First-principles data

1. ZrTiTaN3 (space group P3m1, no. 156): PBEsol density 9.537 g/cm³, average nearest-neighbor distance 2.171 Å, lattice parameter a 3.098 Å, c 7.582 Å, average Ta-site bond length (6 nearest neighbors) 2.180 Å
2. Ga4Se3S, sheet: HSE06@PBE calculated minimum vertical band gap 2.980 eV
3. scheelite-type ThGeO4, +0.75% biaxial strain in the (001) plane: PBEsol softest optical mode frequency at q = 0 (negative if unstable) 111.7 1/cm, mean electronic dielectric constant ε∞ 4.512, n_avg (long-wavelength limit, mean over directions) 2.124, optical birefringence (extraordinary minus ordinary) -0.004 [measured: unstrained ThGeO4 (I41/amd): refractive index 1.954 (at 589 nm, along c, polarizing microscope)]
4. SiGe (space group R-3m): GFN1-xTB (tight binding) elastic modulus C44 34.23 GPa